DFT results

We ran DFT-PBEsol on Pt3PdTe4 (#12) and found that its longitudinal speed of sound in a polycrystal is 3.677 km/s, its transverse speed of sound in a polycrystal is 1.312 km/s and its elastic Debye temperature is 160.1 K.
When Cs3FrAt4 (#229) is calculated with DFT-PBEsol, the longitudinal speed of sound in a polycrystal is 1.873 km/s, the transverse speed of sound in a polycrystal is 1.085 km/s and the elastic Debye temperature is 97.58 K.
When Sc2LaBaO6 (#225) is calculated with SevenNet-l3i5 (machine-learned potential), the longitudinal speed of sound in a polycrystal is 6.429 km/s, the transverse speed of sound in a polycrystal is 3.312 km/s and the elastic Debye temperature is 455.7 K.
When ordered CuGaSe1.5S0.5 (#5) is calculated with DFT-PBEsol, the longitudinal speed of sound in a polycrystal is 4.681 km/s, the transverse speed of sound in a polycrystal is 2.457 km/s and the elastic Debye temperature is 298.3 K.
We ran SevenNet-0 (machine-learned potential) on Li4Ta3NbO12 (Im-3m) and found that its longitudinal speed of sound in a polycrystal is 7.439 km/s, its transverse speed of sound in a polycrystal is 3.965 km/s and its elastic Debye temperature is 567.9 K.
When NiRhHg2Mg2 (#5) is calculated with DFT-r2SCAN, the longitudinal speed of sound in a polycrystal is 4.067 km/s, the transverse speed of sound in a polycrystal is 2.205 km/s and the elastic Debye temperature is 272.7 K.
When ordered CaGeTe0.5Se1.5 (#6) is calculated with DFT-PBEsol, the longitudinal speed of sound in a polycrystal is 4.463 km/s, the transverse speed of sound in a polycrystal is 2.605 km/s and the elastic Debye temperature is 294.2 K.
When ZnLaGe (#74) is calculated with DFT-PBEsol, the longitudinal speed of sound in a polycrystal is 4.416 km/s, the transverse speed of sound in a polycrystal is 2.546 km/s and the elastic Debye temperature is 298.2 K.
We ran DFT-r2SCAN on Cr3Si-type Nb3Sb (under 4 GPa pressure) and found that its longitudinal speed of sound in a polycrystal is 5.933 km/s, its transverse speed of sound in a polycrystal is 3.206 km/s and its elastic Debye temperature is 406.6 K. In the lab, Nb3Sb (Pm-3n) at ambient pressure shows a Debye temperature of 345 K (by calorimetry).
When Sn2Ge4Si3C3 (#1) is calculated with MACE-MPA-0 (machine-learned potential), the longitudinal speed of sound in a polycrystal is 5.214 km/s, the transverse speed of sound in a polycrystal is 2.519 km/s and the elastic Debye temperature is 323.3 K.
When half-Heusler BiPtSc is calculated with DFT-r2SCAN, the longitudinal speed of sound in a polycrystal is 3.977 km/s, the transverse speed of sound in a polycrystal is 2.085 km/s and the elastic Debye temperature is 244.8 K.
When CoNi2Cu (R-3m) is calculated with DFT-PBEsol, the longitudinal speed of sound in a polycrystal is 6.072 km/s, the transverse speed of sound in a polycrystal is 3.227 km/s and the elastic Debye temperature is 488.8 K.
When Sn5GeSi3C3 (#157) is calculated with PET-OMat-S (machine-learned potential), the longitudinal speed of sound in a polycrystal is 4.653 km/s, the transverse speed of sound in a polycrystal is 2.458 km/s and the elastic Debye temperature is 296.0 K.
We ran DFT-PBEsol on MnRb2I4 (#139) and found that its longitudinal speed of sound in a polycrystal is 2.279 km/s, its transverse speed of sound in a polycrystal is 1.135 km/s and its elastic Debye temperature is 110.0 K.
We ran DFT-PBEsol on Ti2W2CN (Imm2) and found that its longitudinal speed of sound in a polycrystal is 5.888 km/s, its transverse speed of sound in a polycrystal is 3.058 km/s and its elastic Debye temperature is 443.8 K.
When Ag3K3AsP (#160) is calculated with DFT-PBEsol, the longitudinal speed of sound in a polycrystal is 3.188 km/s, the transverse speed of sound in a polycrystal is 1.675 km/s and the elastic Debye temperature is 187.7 K.